At the revPBE level, ZnGdCsTe3 in Cmcm shows a volume per atom of 40.4 Å^3/atom. In experiments on it, the volume is 35.98 Å³/atom (153 K, diffraction).
According to MS2, half-Heusler LuPtBi in F-43m has a volume per atom of 23.7 Å^3/atom.
At the vdW-DF3-opt2 level, orthorhombic BeSiN2 in Pna21 shows a volume per atom of 8.4 Å^3/atom. As measured, it has a volume of 8.36 Å³/atom (diffraction).
At the AM05 level, fcc Ag shows a volume per atom of 16.6 Å^3/atom. Measurements on it find a volume of 16.87 Å³/atom (diffraction).
According to PBE0, rock-salt BaO in Fm-3m has a volume per atom of 21.2 Å^3/atom.
According to optB88-vdW, roquesite (InCuS2) has a volume per atom of 21.8 Å^3/atom. Measurements on it find a volume of 21.20 Å³/atom (diffraction).
According to PET-OMat (a learned potential that was trained on PBE), at its own relaxed structure and not DFT's, B33 PdZr has a volume per atom of 19.1 Å^3/atom.
According to vdW-DF3-opt2, BiTlTe2 in R-3m has a volume per atom of 34.9 Å^3/atom.
According to vdW-DF-cx, AgGdGe in P-62m has a volume per atom of 20.5 Å^3/atom. Experimentally, it has a volume of 20.92 Å³/atom (diffraction).
According to vdW-DF-cx, orthorhombic SrPbO3 in Pnma has a volume per atom of 14.8 Å^3/atom. When it is measured, the volume is 14.54 Å³/atom (diffraction).
According to SCAN, α-Ti3SiC2 has a volume per atom of 11.9 Å^3/atom. When Ti3SiC2 (P63/mmc) is measured, the volume is 11.89 Å³/atom (diffraction).
At the HSE level, SrHI3O9 in P21/c shows a volume per atom of 15.5 Å^3/atom.